First-principles data

Measurements on bulk CsI (Pm-3m) find a band gap of 6.4 eV. HSE06@PBE gives B2 caesium iodide (110) (slab thickness = 16.5 Å) a calculated band-gap energy of 4.23 eV.

hybrid DFT (HSE06) gives ordered In₀.₇₅Ga₀.₂₅Se (Pm) a calculated band-gap energy of 1.12 eV.

Measurements on bulk TaP (I41md) find a band gap of 0 eV (metallic, no gap). WC gives tantalum monophosphide (112̄0) (P6̄m2) (slab thickness = 8.2 Å) a calculated band-gap energy of 0.00 eV.

DFT (r2SCAN) predicts that orthorhombic palladium monogermanide (010) (slab thickness = 3.5 Å) has a calculated band-gap energy of 0.00 eV.

HSE06@PBE predicts that a nanosheet of ordered In₀.₅Ga₀.₅Se (P6₃mc) (N = 2 layers) has a calculated band-gap energy of 1.68 eV.

When Bi2Te3 (R-3m) is measured, the band gap is 0.13 eV (tetradymite-type, 300 K). hybrid DFT (HSE06) predicts that Bi2Te3 (R-3m) has a calculated band-gap energy of 0.62 eV.

Experimentally, bulk SrHfO3 (cubic perovskite, Pm-3m) has a band gap of 6.1 eV. DFT-PBEsol gives tetragonal strontium hafnium oxide (100) (slab thickness = 11.6 Å) a calculated band-gap energy of 3.89 eV.

Experiment gives bulk HfO2 (monoclinic, P21/c) a band gap of 5.8 eV. DFT-PBE predicts that monoclinic hafnium dioxide (001) (slab thickness = 10.5 Å) has a calculated band-gap energy of 4.34 eV.

DFT-PBEsol predicts that ordered In₀.₂₅Ga₀.₇₅P (Cm) has a calculated band-gap energy of 1.13 eV.

r2SCAN+SOC gives W3Mo (Cmmm) a calculated band-gap energy of 0.00 eV.

DFT-PBE gives the (100) surface of SnGeSi4 (Imm2) (4.0 Å film, hydrogen-capped) a calculated band-gap energy of 1.52 eV.

DFT (LDA) predicts that a nanosheet of HfSn₃Se₈ (P2/m) (N = 2 layers) has a calculated band-gap energy of 0.00 eV.

rSCAN gives Sn₂Ge₄SeSTe₄ (Pm) a calculated band-gap energy of 0.65 eV.

DFT (LDA) predicts that CoPt₃Ni₂ (110) (P4/mmm) (slab thickness = 3.8 Å) has a calculated band-gap energy of 0.00 eV.

DFT-PBE predicts that NaLiAl₂O₄ (C2/m) has a calculated band-gap energy of 5.65 eV.

DFT-PBE predicts that ordered Rb₀.₇₅Na₀.₂₅O₃ (I4̄2m) has a calculated band-gap energy of 0.00 eV.

DFT (r2SCAN) predicts that Ti₄CN₃ (P4/mmm) has a calculated band-gap energy of 0.00 eV.

HSE06@PBE predicts that YGaO₃ (R32) has a calculated band-gap energy of 4.88 eV.

DFT (r2SCAN) predicts that CoNiSi₄ (110) (I4₁/amd) (slab thickness = 7.6 Å) has a calculated band-gap energy of 0.00 eV.

In the lab, bulk TaSi2 (P6422) shows a band gap of 0 eV (a metal, no gap). DFT-PBE predicts that C40 tantalum disilicide (0001) (P6₄22) (slab thickness = 8.7 Å) has a calculated band-gap energy of 0.00 eV.

HSE06@PBE gives KO₃Br (R3m) a calculated band-gap energy of 5.25 eV.

When bulk OsP2 (Pnnm) is measured, the optical gap is 1.2 eV (ceramic, 298 K, approximate, sintered sample, diffuse reflectance). DFT-PBE gives marcasite-type osmium diphosphide (010) (Pnnm) (slab thickness = 5.9 Å) a calculated band-gap energy of 0.20 eV.

DFT-PBE gives Cu₃VSeS₃ (R3m) a calculated band-gap energy of 0.94 eV.

Experiment gives bulk LaCo2P2 (I4/mmm) a band gap of 0 eV (a metal, no gap). DFT-PBE gives ThCr2Si2-type LaCo₂P₂ (101) (slab thickness = 7.1 Å) a calculated band-gap energy of 0.00 eV.

Experiment gives bulk YOF (R-3m) a band gap of 7.2 eV (powder). DFT-PBE predicts that the (0001) surface of rhombohedral YOF (R-3m) (6.3 Å film) has a calculated band-gap energy of 4.96 eV.

DFT-PBE gives CsCl-type ScRu (110) (slab thickness = 11.3 Å) a calculated band-gap energy of 0.00 eV.

Measurements on bulk AlCu (body-centered orthorhombic) find a band gap of 0 eV (metallic, no gap). DFT (LDA) gives AlCu (100) (C2/m) (slab thickness = 17.3 Å) a calculated band-gap energy of 0.00 eV.

DFT-PBEsol gives YAl₃N₄ (100) (C2/m) (slab thickness = 9.9 Å) a calculated band-gap energy of 1.18 eV.

As measured, bulk CaSi2 (3-layer polytype, R-3m) has a band gap of 0 eV (metallic, no gap). DFT-PBE gives 3R-calcium disilicide (101̄1) (slab thickness = 12.9 Å) a calculated band-gap energy of 0.00 eV.

GW (G₀W₀@PBE) gives MgSn₂PbO₄ (I4mm) a calculated band-gap energy of 2.24 eV.

B3LYP predicts that Al₆As₃SbP₂ (Cm) has a calculated band-gap energy of 2.52 eV.

Measurements on MoSSe (P3m1) find an optical gap of 1.68 eV (film, 1 layer, photoluminescence). HSE06@PBE predicts that a nanosheet of MoSSe (P6₃mc) (1-layer-thick film) has a calculated band-gap energy of 2.26 eV.